crystal & space group & case & theory & remark & result & experiment \\
\hline
Nb₂Zr₄CN₅ & #6 & +2% biaxial strain parallel to (100) & PBE & - & DOS within ~0.4 eV of E_F 0.353 states/eV per atom & - \\
Ni₂CoCl₆ & - & freestanding sheet & PBEsol & - & highest spin magnetic moment among all atomic sites 2.441 μB & - \\
InB₃N₄ & #44 & - & r²SCAN+D3(BJ) & - & atomic volume 11.4 Å³ per atom & - \\
zinc-blende GaSb & F-43m & -1.6% uniaxial strain along [001] & PET-OMAD-S+D3(BJ) (machine-learned potential) & - & strain energy per atom 0.963 meV/atom; σ_uniaxial (tensile > 0) -0.690 GPa & - \\
ZnSr₂N₂ & #139 & -2% biaxial strain parallel to (100) & PBEsol & doubtful & average ε_∞ 6.668; zero-frequency electronic refractive index (directional average) 2.582 & - \\
VInLi₄O₆ & #8 & - & PET-OMat-S (machine-learned potential) & - & Hill shear modulus 23.81 GPa; E_Hill 62.14 GPa; ν_VRH 0.305; longitudinal wave velocity of the polycrystalline aggregate 5.058 km/s; transverse sound velocity v_t of the polycrystalline aggregate 2.680 km/s; Θ_D (elastic) 388.6 K & - \\
HfGeSi & F222 & - & PET-OMat-S (machine-learned potential) & - & Hill shear modulus 84.13 GPa; E_Hill 205.7 GPa; ν_VRH 0.223; longitudinal wave velocity of the polycrystalline aggregate 5.106 km/s; transverse sound velocity v_t of the polycrystalline aggregate 3.050 km/s; Θ_D (elastic) 390.2 K & - \\
ZnMgO₂ & #99 & - & HSE06@PBE & - & calculated smallest direct gap 4.624 eV & ZnMgO2 (alloy, P63mc): band gap 4.5 eV (film) \\
CrVLi₂O₄ & #12 & +3% uniaxial deformation along [001] & PET-OMat-S (machine-learned potential) & - & atomic volume 9.5 Å³ per atom & - \\
CdCaCl₄ & #12 & - & PET-OMat-S+D3(BJ) (machine-learned potential) & without LO-TO splitting & highest-frequency Γ mode without LO–TO splitting 253 1/cm & - \\
TiLa₂MgO₆ & #123 & - & r2SCAN & - & m_h* (harmonic average over directions) 1.013 mₑ & - \\
Ge₁₁Si & #8 & - & MS2 & doubtful: it includes the strain energy of another functional's geometry & enthalpy of formation 0.02 eV atom⁻¹ & - \\
antipolar orthorhombic zirconium dioxide & - & - & SevenNet-l3i5 (machine-learned potential) & - & enthalpy of formation -3.34 eV atom⁻¹ & ZrO2 (P21/c): formation enthalpy -1101 kJ/mol, or -3.802 eV per atom (at 298.15 K) \\
super-Cmcm indium(III) antimonide & - & - & LDA & - & atomic volume 26.7 Å³ per atom & InSb (F-43m): volume 34.12 Å³/atom (diffraction) \\
D022 tantalum trialuminide & #139 & -2% uniaxial deformation along [001] & PET-OMat-S (machine-learned potential) & - & atomic volume 15.8 Å³ per atom & unstrained TaAl3 (I4/mmm): volume 15.75 Å³/atom (293 K, diffraction) \\
Ta₂AgLaO₇ & #119 & - & PBEsol & - & m_h* (harmonic average over directions) 1.929 mₑ & - \\